According to r²SCAN, CaLaSnSbO7 (Imma) has an average volume per atom of 13.3 Å³ per atom. According to r²SCAN, CoSe (R3m, rhombohedral) has an average volume per atom of 15.8 Å³ per atom. Experimentally, CoSe (P63/mmc) has a volume of 15.12 Å³/atom (diffraction). At the r²SCAN+rVV10 level, EuHg$_7$GaP$_{15}$ (Cm, monoclinic) shows an average volume per atom of 21.4 Å³ per atom. At the r²SCAN0 level, KZn7Pd7AuF48 (R3, #146) shows an average volume per atom of 12.4 Å³ per atom. At the r²SCAN level, CaMgSi (P63/mmc) shows an average volume per atom of 22.9 Å³ per atom. Experiment gives CaMgSi (Pnma) a volume of 22.68 Å³/atom (100 K, diffraction). At the r²SCAN level, Ti$_{18}$Mo$_6$N$_{23}$ (Pmmm, orthorhombic) shows an average volume per atom of 9.7 Å³ per atom. At the r²SCAN+rVV10 level, MgBe$_3$Te$_4$ (Pmc2$_1$, orthorhombic) shows an average volume per atom of 24.9 Å³ per atom. According to r²SCAN+rVV10, MgCl$_2$ (I$\bar{4}$2d, tetragonal) has an average volume per atom of 26.6 Å³ per atom. Experiment gives MgCl2 (P-3m1) a volume of 22.68 Å³/atom (diffraction). At the r²SCAN+U level, MnMoO$_4$ (Cmcm, orthorhombic) shows an average volume per atom of 14.1 Å³ per atom. Experimentally, MnMoO4 (C2/m) has a volume of 14.23 Å³/atom (diffraction). At the r²SCAN+rVV10 level, CsAgI2 (Pcca) shows an average volume per atom of 41.9 Å³ per atom. At the r²SCAN level, Pt$_6$GeSi (I$\bar{4}$2m, tetragonal) shows an average volume per atom of 15.0 Å³ per atom. According to r²SCAN+rVV10, Ba3SrC6 (P-1) has an average volume per atom of 19.5 Å³ per atom. According to r²SCAN, ScZr5C6 (C2/m) has an average volume per atom of 13.0 Å³ per atom. According to r²SCAN, Pd$_2$B (P$\bar{3}$m1, trigonal) has an average volume per atom of 12.8 Å³ per atom. As measured, Pd2B (Pnnm) has a volume of 12.47 Å³/atom (diffraction). At the r²SCAN level, InGaO$_3$ (Pnma, orthorhombic) shows an average volume per atom of 10.5 Å³ per atom. In the lab, InGaO3 (P63/mmc) shows a volume of 11.42 Å³/atom (diffraction). According to r²SCAN+rVV10, Li$_2$V$_7$Si$_4$S$_{16}$ (Pm, monoclinic) has an average volume per atom of 17.9 Å³ per atom. At the r²SCAN level, CdIn$_2$N$_2$ (P6$_3$/mmc, hexagonal) shows an average volume per atom of 16.0 Å³ per atom. At the r²SCAN level, CsNiCuP$_2$ (I$\bar{4}$m2, tetragonal) shows an average volume per atom of 21.6 Å³ per atom. According to r²SCAN+rVV10, Cu$_2$BeSiTe$_4$ (I$\bar{4}$, tetragonal) has an average volume per atom of 24.8 Å³ per atom. According to HSE, BaSrCu$_2$TeSeF$_2$ (P4/nmm, tetragonal) has an average volume per atom of 20.9 Å³ per atom. At the HSE level, Sr3SiO (P63/m) (no spin) shows an average volume per atom of 26.0 Å³ per atom. In experiments on Sr3SiO (Pnma), the volume is 25.54 Å³/atom (diffraction). At the r²SCAN+rVV10 level, Ta2NiSe5 (Cmcm) shows an average volume per atom of 22.1 Å³ per atom. At the r²SCAN+rVV10 level, InAsSe$_3$ (R3m, rhombohedral) shows an average volume per atom of 24.2 Å³ per atom. According to r²SCAN, AcAg2Cd8Tl (I41/amd) has an average volume per atom of 22.7 Å³ per atom.